First-principles data

Q: What does SevenNet-l3i5 (machine-learned potential) give for VGaCGe in R3m (remark: doubtful: it relaxed to a cell whose proportions differ from the given one's by over 8%)?
A: The mean atomic volume is 14 Å^3/atom.

Task: estimate the PET-MAD-S 1.6 (machine-learned potential) result for GaAlSb2 in P3m1.
Answer: mean atomic volume 29 Å^3/atom

Q: What does DFT (PBE) give for InCuC2O6 in R-3?
A: The mean atomic volume is 11 Å^3/atom.

Q: What does DFT (PBE) give for delta3-MoN (-2% biaxial strain in the (0001) plane)?
A: The mean atomic volume is 10 Å^3/atom.
In experiments on unstrained MoN (P63mc), the volume is 10.01 Å³/atom (diffraction).

Task: estimate the DFT (LDA) result for SnZrSSe3 in P3m1.
Answer: mean atomic volume 23 Å^3/atom

Task: estimate the PET-OMAD-S (machine-learned potential) result for orthorhombic tridymite (SiO2) in C2221.
Answer: mean atomic volume 15 Å^3/atom
Experimentally, it has a volume of 15.08 Å³/atom (diffraction).

Q: What does DFT (r2SCAN) give for monoclinic Na2CO3?
A: The mean atomic volume is 11 Å^3/atom.
Measurements on it find a volume of 11.56 Å³/atom (295 K, diffraction).

Q: What does PW91 give for α-CsCl (+1% biaxial strain in the (111) plane)?
A: The mean atomic volume is 37 Å^3/atom.
In experiments on unstrained CsCl (Pm-3m), the volume is 34.84 Å³/atom (diffraction).